First-principles data

With PET-MAD-S 1.6+D3(BJ) (machine-learned potential), we obtain for rhombohedral Li8SF6 in #148 a compression modulus of 51 GPa.

Calculations on orthorhombic FeRhPt4 in #38 with PET-OMat-S (machine-learned potential) yield a compression modulus of 147 GPa.

Calculations on monoclinic Au3Ni4In2 in #12 with DFT-r2SCAN yield a compression modulus of 159 GPa.

Calculations on Lu2CCl2 in P-3m1 (on the lattice of Sc2CCl2) with r2SCAN+D3(BJ) yield a compression modulus of 84 GPa.

Calculations on rhombohedral K4CdAs2 in #166 with PET-OMAD-S+D3(BJ) (machine-learned potential) yield a compression modulus of 18 GPa.

With DFT-HSE06, we obtain for tetragonal Cs2USe4 in #139 a compression modulus of 23 GPa.

With DFT-r2SCAN, we obtain for cubic Sc3Sn in #221 a compression modulus of 67 GPa.

Calculations on Co4PdFe in Cm with MACE-MPA-0 (machine-learned potential) yield a compression modulus of 172 GPa.

With PET-OMat-S (machine-learned potential), we obtain for tetragonal LaRhPdSbAs in #129 a compression modulus of 109 GPa.

Calculations on tetragonal Mo5W4Al in #123 with DFT-r2SCAN yield a compression modulus of 259 GPa.

With DFT-r2SCAN, we obtain for tetragonal Ba4Mg3Li in #123 a compression modulus of 14 GPa.

Calculations on cubic ScCu in #221 (on the lattice of ScAg) with DFT-PBEsol yield a compression modulus of 47 GPa.

Calculations on monoclinic MnAu6Cd in #12 with MACE-MPA-0 (machine-learned potential) yield a compression modulus of 117 GPa.

Calculations on I-copper tungsten sulfide with DFT (LDA) yield a compression modulus of 36 GPa.

Calculations on KScIn2Br6 in R3 with PET-OMat-S (machine-learned potential) yield a compression modulus of 12 GPa.

With GAM, we obtain for TiCoPtZn in F-43m (remark: not the ground state) a compression modulus of 146 GPa.

With DFT-PBEsol, we obtain for tetragonal TiAg2Al5 in #139 (on the lattice of TiCo2Al5) a compression modulus of 213 GPa.

Calculations on hexagonal LaFe2Pb in #194 with DFT-r2SCAN (remark: doubtful) yield a compression modulus of 66 GPa.

Calculations on CuCo5Ge3 in P63/mcm with PET-OMat-S (machine-learned potential) yield a compression modulus of 182 GPa.

With DFT-PBEsol, we obtain for hexagonal Pd6HfGe4 in #187 (on the lattice of Ni6HfGe4) a compression modulus of 418 GPa.

Calculations on tetragonal Au4SnSb in #99 with DFT-PBEsol yield a compression modulus of 108 GPa.

Calculations on LuAgCuAl in F-43m with DFT-PBEsol yield a compression modulus of 105 GPa.

Calculations on half-Heusler titanium nickel tin with SevenNet-0 (machine-learned potential) yield a compression modulus of 123 GPa. In the lab, TiNiSn (F-43m) shows a bulk modulus of 124.9 GPa.

Calculations on ReW3Se7Te in P3m1 with r2SCAN+D3(BJ) yield a compression modulus of 50 GPa.